V3Ag4 (P6/mmm) / vdW-DF-cx / E$_f$ 0.27 eV/atom
CdFe$_2$SiP (I4mm, tetragonal) / GGA-PBEsol / C$_{44}$ 28.35 GPa / Voigt-Reuss-Hill Poisson ratio ν$_{VRH}$ 0.386
Ca$_2$Cu$_3$Si (R$\bar{3}$m, rhombohedral) / HSE / compression modulus 65 GPa
ordered AgGa$_{0.5}$Al$_{0.5}$Se$_2$ (I$\bar{4}$, tetragonal) / TPSS (remark: doubtful: it includes the strain energy of another functional's geometry) / E$_f$ -0.50 eV/atom
MgGaAsO (Pca2$_1$, orthorhombic) / MACE-MPA-0 (machine-learned potential) / VRH shear modulus G 26.70 GPa / VRH-averaged elastic modulus E 70.98 GPa / Voigt-Reuss-Hill Poisson ratio ν$_{VRH}$ 0.329 / polycrystalline longitudinal sound velocity 4.877 km s⁻¹ / transverse wave speed c$_T$ in a polycrystalline solid 2.460 km s⁻¹ / Debye temperature derived from elastic moduli 316.9 K
ordered MoOBr$_{3.5}$Cl$_{0.5}$ (P1, triclinic) / HSE06+D3(BJ) (remark: doubtful) / hole conductivity effective mass (directional harmonic mean) 1.262 m_0
CdCl$_2$ (I$\bar{4}$2d, tetragonal) / r²SCAN / volume 29.6 Å^3/atom [experiment: CdCl2 (R-3m): volume 24.94 Å³/atom (diffraction)]
ordered SrTe$_{0.75}$S$_{0.25}$ (Pm$\bar{3}$m, cubic) / GGA-PBEsol / m$_e$* 0.34 m_0
MgYSn$_2$ (P4/mmm, tetragonal) / GGA-PBEsol / C$_{13}$ 44.14 GPa / C$_{33}$ 110.7 GPa / C$_{44}$ 29.33 GPa / direction-averaged Drude plasma frequency 6.415 eV / ħω_p,ab 6.829 eV / intraband plasma energy for polarisation parallel to the c axis 5.495 eV
inverse spinel Mg$_2$SnO$_4$ (Imma, orthorhombic) / GGA-PBEsol / volume 11.6 Å^3/atom
NbAs$_2$ (C2/m, monoclinic), +1.5% biaxial strain parallel to (001) / r²SCAN (remark: without LO-TO splitting) / highest Γ-point phonon frequency 280 1/cm [experiment: unstrained NbAs2 (monoclinic, C2/m): highest zone-centre phonon 300 cm⁻¹ (single crystal, 10 K, polarized Raman scattering)]
Sr2AgAl (Amm2) / BEEF-vdW / E$_f$ -0.20 eV/atom